AgGa2InSc4 (No. 166), at 8 GPa by MACE-MPA-0 (machine-learned potential) => atomic volume 18.5 Å³ per atom
Sc2Y2GaN5 (R-3m) by PBEsol0 => atomic volume 11.9 Å³ per atom
Cr10ReW (No. 2), +2% biaxial strain in the (001) plane by DFT (r2SCAN) => atomic volume 12.4 Å³ per atom
NiPdPt2Sc4 (No. 166) by DFT (PBEsol) => atomic volume 16.9 Å³ per atom
C4H5NO4S (No. 2) by r²SCAN+D3(BJ) => atomic volume 9.8 Å³ per atom; vs expt.: volume 10.29 Å³/atom (150 K, diffraction)
CoO2Sr2Te2Zn (No. 156) by MACE-MPA-0 (machine-learned potential) => atomic volume 23.5 Å³ per atom
Pt7Ti (No. 139) by DFT (PBEsol) => atomic volume 14.9 Å³ per atom
HfGe3O8 (P-1), P-1 order with 46% unlike pairs by DFT (PBEsol) => atomic volume 10.0 Å³ per atom
Cl5Cs2In (No. 123) by vdW-DF2 => atomic volume 37.3 Å³ per atom
GaBiO4 (Cmmm) by TPSS => atomic volume 12.1 Å³ per atom
HfMo2Si4Ti (No. 25), at 3 GPa by PET-OMat-S (machine-learned potential) => atomic volume 15.3 Å³ per atom
Cd3MgS3Se (No. 123) by DFT (PBEsol) => atomic volume 20.0 Å³ per atom
STa6Te3 (No. 38) by rev-vdW-DF2 => atomic volume 21.7 Å³ per atom
Al3AuO6 (P-1), at 6 GPa by DFT (r2SCAN) => atomic volume 9.8 Å³ per atom
Rh3IrAl4 (P4/mmm), +2% biaxial strain in the (110) plane by DFT (r2SCAN) => atomic volume 13.6 Å³ per atom
N4UW (No. 123), +0.5% biaxial strain in the (001) plane by hybrid DFT (HSE06) => atomic volume 10.8 Å³ per atom
Ge2SeTe (No. 123), -0.5% uniaxial strain along [110] by r²SCAN+rVV10 => atomic volume 24.0 Å³ per atom
Al3As2P (No. 164) by hybrid DFT (HSE06) => atomic volume 17.3 Å³ per atom
VRh3 (Pm-3m) by DFT (r2SCAN) => atomic volume 13.4 Å³ per atom; vs expt.: volume 13.66 Å³/atom (diffraction)
Hf2Pd12ScTi (No. 139), -1% uniaxial strain along [100] by DFT (PBEsol) => atomic volume 15.1 Å³ per atom
cobalt(III) sulfide (Co2S3) (No. 167) by MACE-MPA-0 (machine-learned potential) => atomic volume 14.2 Å³ per atom
BiFeO6Pb2 (No. 225) by MS-B86bl (remark: doubtful) => atomic volume 13.9 Å³ per atom
LuNi2Si3 (No. 139) by PET-OMat-S (machine-learned potential) => atomic volume 14.7 Å³ per atom
C2H12B2N2 (P21/c), at 4 GPa by DFT (LDA) => atomic volume 5.7 Å³ per atom; vs expt.: C2H12B2N2 (P21/c) at ambient pressure: volume 7.55 Å³/atom (100 K, diffraction)